Simulation summary

As measured, SnPS3 (P21/c) has a volume of 22.66 Å³/atom (diffraction). Calculations on SnPS₃ (space group #148) with rev-vdW-DF2 yield a volume per atom of 24 Å³/atom.

With PET-OMat-S (machine-learned potential), we obtain for VTaSi₄ (space group #22) a volume per atom of 14 Å³/atom.

Calculations on Mo₃S₄Te₂ (space group #8) with MACE-MPA-0+D3(BJ) (machine-learned potential) yield a volume per atom of 19 Å³/atom.

With PET-OMAD-S+D3(BJ) (machine-learned potential), we obtain for Al2SeS (space group P63mc) a volume per atom of 22 Å³/atom.

In experiments on InLiCs2Cl6 (R-3m), the volume is 28.02 Å³/atom (diffraction). With PBEsol, we obtain for InLiCs₂Cl₆ (space group #166) a volume per atom of 27 Å³/atom.

With PBEsol, we obtain for Ga₂NAs (space group #156) a volume per atom of 17 Å³/atom.

Calculations on GaNiPdAs (space group #31) with MACE-MPA-0 (machine-learned potential) yield a volume per atom of 15 Å³/atom.

With PET-MAD-S 1.6 (machine-learned potential), we obtain for Hf2Ti2CN3 (space group R-3m) a volume per atom of 11 Å³/atom.

In the lab, WS2 (P63/mmc) shows a volume of 17.68 Å³/atom (diffraction). With LDA, we obtain for 2H-WS2 (space group P63/mmc) a volume per atom of 17 Å³/atom.

With SevenNet-l3i5 (machine-learned potential), we obtain for Ag₂KSbTe₄ (space group #121) a volume per atom of 37 Å³/atom.

With rev-vdW-DF2, we obtain for WMoS3Te (space group Pm) a volume per atom of 20 Å³/atom.

Calculations on ZrTi2N3 (space group I4/mmm) with PBE yield a volume per atom of 11 Å³/atom.

With rigid-ion Morse (force field), we obtain for Fe₃CrCo₂O₈ (space group #166) (remark: not the ground state) a volume per atom of 10 Å³/atom.

Calculations on Hf₂AsO₂Cl (space group #4) with MACE-MPA-0+D3(BJ) (machine-learned potential) yield a volume per atom of 16 Å³/atom.

Calculations on MgTe (space group #186) with SevenNet-l3i5 (machine-learned potential) yield a volume per atom of 35 Å³/atom.

With PBE, we obtain for Ca₅Ba (space group #12) a volume per atom of 45 Å³/atom.

With LDA, we obtain for Cd₃SeTe₂ (space group #8) a volume per atom of 31 Å³/atom.

With WC, we obtain for InAl₂Ga₃N₆ (space group #157) a volume per atom of 12 Å³/atom.

Calculations on PdPt3S4 (space group Fmmm) with r²SCAN yield a volume per atom of 19 Å³/atom.

Calculations on Al₂YN₃ (space group #36) with MACE-MPA-0 (machine-learned potential) yield a volume per atom of 13 Å³/atom.

With PBE, we obtain for IrHfSi₂ (space group #31) a volume per atom of 15 Å³/atom.

Calculations on SnSeS (space group #1) with MACE-MPA-0+D3(BJ) (machine-learned potential) yield a volume per atom of 24 Å³/atom.

With SevenNet-0 (machine-learned potential), we obtain for W₂AgYO₈ (space group #12) a volume per atom of 13 Å³/atom.

With PBEsol, we obtain for NiPtGeSi (space group #26) a volume per atom of 14 Å³/atom.

With MACE-MPA-0 (machine-learned potential), we obtain for SnGeSb₂Se₂Te₃ (space group #8) a volume per atom of 32 Å³/atom.

With CHGNet 0.3.0 (machine-learned potential), we obtain for NiPtSi₂ (space group #31) a volume per atom of 14 Å³/atom.

With rigid-ion Morse (force field), we obtain for TiMg₂SiO₆ (space group #146) a volume per atom of 10 Å³/atom.

With rigid-ion Morse (force field), we obtain for TiZrCa₂O₆ (space group #12) a volume per atom of 12 Å³/atom.

Calculations on GeLuScTiO₆ (space group #146) with MACE-MPA-0 (machine-learned potential) yield a volume per atom of 13 Å³/atom.

With PBE+D3(BJ), we obtain for Sr2Ag2AsPb (space group P-6m2) a volume per atom of 28 Å³/atom.

With PBE, we obtain for CdLi₆Cl₈ (space group #225) a volume per atom of 19 Å³/atom.

Calculations on Ti₂HfSiO₈ (space group #6) with r²SCAN yield a volume per atom of 10 Å³/atom.